Computed values

WC gives BaCuSeF (P4/nmm) a V/N of 19.6 Å^3/atom.
PBEsol predicts that α-quartz germanium oxide (P3_121) has a V/N of 13.6 Å^3/atom. Measurements on GeO2 (P3121) find a volume of 13.54 Å³/atom (298 K, diffraction).
PBE+D3(BJ) predicts that ZrI4 (P2/c) has a V/N of 39.7 Å^3/atom.
PBEsol predicts that TiO2 (P6222) (-4.5% biaxial strain in the (11-20) plane) has a V/N of 19.0 Å^3/atom. In experiments on unstrained TiO2 (P42/mnm), the volume is 10.41 Å³/atom (diffraction).
r2SCAN gives ordered W0.5Mo0.5PAs (Cm) (biaxial ε∥ = +1%, (100) plane) a V/N of 16.2 Å^3/atom.
EAM (force field) gives Fe4PtNi5 (P2/m) (biaxial ε∥ = -4.5%, (100) plane) a V/N of 10.8 Å^3/atom.
PBEsol gives barium aluminum tantalate (P4/mmm) (pressure: 12 GPa) a V/N of 12.0 Å^3/atom.
PBE predicts that IrNiSi4 (C2/m) has a V/N of 14.5 Å^3/atom.
r2SCAN predicts that HfZr2CN2 (P-3m1) has a V/N of 12.3 Å^3/atom.
PBE predicts that HfNi4Ge2 (P4_2/mnm) has a V/N of 13.3 Å^3/atom.
GFN1-xTB (tight binding) gives Pb4SnSe5 (I4/mmm) (biaxial ε∥ = +2.4%, (001) plane) a V/N of 26.4 Å^3/atom.
AM05 predicts that Cs2LiFeF6 (P-3m1) has a V/N of 17.7 Å^3/atom.
PBE predicts that ordered Mg0.25Zn0.75Se (R-3m) has a V/N of 19.8 Å^3/atom.
PET-OMat-S (machine-learned potential) predicts that delafossite copper indium oxide (R-3m) (biaxial ε∥ = -1%, (0001) plane) has a V/N of 14.0 Å^3/atom. Experimentally, unstrained CuInO2 (R-3m) has a volume of 13.60 Å³/atom (diffraction).
Stillinger-Weber (force field) predicts that Cd2HgS3 (P3m1) has a V/N of 24.9 Å^3/atom.
PBEsol predicts that WN (P63mc) has a V/N of 10.0 Å^3/atom. When WN (P-6m2) is measured, the volume is 10.23 Å³/atom (diffraction).